Within PBEsol, the (010) face of alumotantite (AlTaO4) (11.3 Å thick film) is found to have a specific surface energy of 1.35 J m⁻².
Within LDA, tetragonal Cd2SSe (P4/mmm) (remark: doubtful) is found to have a DOS within ~0.4 eV of E_F of 0.149 states/eV per atom.
orthorhombic TiMo(010) (Cmmm) (4.6 Å thick film) was studied in r²SCAN, where its workfunction equals 4.68 eV.
Within rev-vdW-DF2, SnPtS2Se2 (P3m1) is found to have a lattice parameter a of 3.703 angstrom and a lattice constant c of 11.34 angstrom.
Within PBE, a neutral Ge vacancy (next to 3 Fe and 6 Sc) in ScFeGe (P31m) (27-atom cell) is found to have a mean radial displacement of the defect's first coordination shell (positive outward) of 0.020 angstrom and a max. displacement of host atoms of 0.193 angstrom.
Within LDA, tetragonal Na4MgTe2Cl2 (I4/mmm) is found to have a Debye temperature (elastic) of 261.7 K.
CaSnSiO5 (C2/c) was studied in PBEsol, where its average distance from Si to its 4 nearest neighbors equals 1.650 angstrom.
Within AM05+U, rhombohedral NiFeSb (R3m) is found to have a maximum site-projected spin moment of 3.464 Bohr magnetons.
The (11-20) surface of HfZrCN (R3m) (9.7 Å film) was studied in rev-vdW-DF2 (remark: doubtful: it includes the strain energy of another functional's geometry), where its specific surface energy equals 3.55 J m⁻².
A free-standing 2D crystal of rhombohedral WS2 (1 monolayer) was studied in LDA, where its CBM depth below vacuum equals 3.96 eV.
trigonal SbI3 was studied in r2SCAN+D3(BJ), where its lattice parameter a equals 7.447 angstrom, its lattice constant c equals 20.81 angstrom, its density equals 5.009 g cm⁻³, its mean nearest-neighbor separation equals 3.001 angstrom and its mean interlayer distance equals 6.938 angstrom. As measured, it has a = 7.505, c = 20.966 Å (rhombohedral, 300 K, hexagonal setting, synchrotron powder XRD) and a density of 4.92 g/cm³ (rhombohedral, 298 K).
monoclinic HfZrO4(100) (P21) (10.1 Å thick film) was studied in LAK, where its CBM depth below vacuum equals 3.60 eV.
Within TPSS, rhombohedral InGaZnO4(11-20) (R3m) (8.3 Å thick film) is found to have an IP of 6.03 eV.
B2 AuZn(110) (Pm-3m) (6.7 Å thick film) was studied in WC, where its workfunction equals 4.77 eV.
Within r²SCAN, hexagonal Ni2PAs(11-20) (P-6m2) (8.7 Å thick film) (remark: doubtful: it includes the strain energy of another functional's geometry) is found to have a specific surface energy of 1.09 J m⁻².
Within PBE+D3(BJ), a free-standing 2D crystal of hexagonal TaTe2 (P63/mmc) (layer count 5) is found to have a calculated VBM–CBM gap of 0.00 eV. Measurements on bulk TaTe2 (C2/m) find a band gap of 0 eV (metallic, no gap).
orthorhombic CuS(001) (13.7 Å thick film) was studied in PET-OMAD-S (machine-learned potential), where its specific surface energy equals 0.67 J m⁻².
Within PBE, Si substituting for Ga in YScGaN3 (P3m1) (1 in 4) (remark: doubtful: it includes the strain energy of another functional's geometry) is found to have a ΔE_sub of -0.04 eV.
Within WC, TiZrO4 (I41/a) is found to have a formation energy from the elements of -3.40 eV per atom. As measured, TiZrO4 (Pbcn) has a formation enthalpy of -3.4964 eV/atom (298 K).
Within LDA, orthorhombic WMoS3Te (Imm2) is found to have a calculated HOMO-LUMO energy gap ΔE_HL of 0.179 eV.
rhombohedral CdHgZn3S5 (R3m) was studied in PBEsol (remark: without LO-TO splitting), where its highest-frequency Γ mode without LO–TO splitting equals 336 1/cm.
Within PET-OMat-S (machine-learned potential), a neutral missing In atom in cubic InAs (F-43m) (32-atom host supercell, In-rich regime) is found to have a formation energy of 3.13 eV.
Within PET-OMat-S (machine-learned potential), tetragonal CaFe2PAs(100) (I4mm) (7.8 Å thick film) is found to have a specific surface energy of 1.42 J m⁻².
body-centered tetragonal In was studied in r²SCAN, where its atomic volume equals 26.0 Å³/atom. Measurements on it find a volume of 25.49 Å³/atom (diffraction).
Within PBE, an Al substitutional on Hg in monoclinic Cd3HgS2Se2 (Pm) (1 out of 4) (remark: doubtful) is found to have a ΔE_sub of -1.39 eV.
Within MACE-MPA-0 (machine-learned potential), orthorhombic CsYHgSe3 (Cmcm) is found to have an atomic volume of 32.8 Å³/atom. In experiments on it, the volume is 30.65 Å³/atom (153 K, diffraction).
trigonal MgCdZnO3 (P3m1) was studied in PBE, where its calculated VBM–CBM gap equals 0.58 eV.
Within PBEsol, cubic Fe(001) (Fm-3m) (3.6 Å thick film) (remark: doubtful) is found to have a specific surface energy of 2.85 J m⁻². In the lab, Fe (δ, Im-3m) shows a mean surface energy of 2.08 J/m² (polycrystal).
face-centered cubic Ag(001) (12.4 Å thick film) was studied in PBEsol, where its calculated VBM–CBM gap equals 0.00 eV. As measured, bulk Ag (Fm-3m) has a band gap of 0 eV (a metal, no gap).
hexagonal ScHfSi (P63/mmc) was studied in optB88-vdW, where its DOS within ~0.2 eV of E_F equals 0.968 states/eV per atom.
A (110) film of HgTe (about 12 Å thick, with Se for the outermost Te) was studied in revTPSS, where its IP equals 5.08 eV.
wurtzite CdS (P63mc) was studied in HSE06@PBE, where its calculated VBM–CBM gap equals 2.04 eV. As measured, it has a band gap of 2.42 eV (bulk).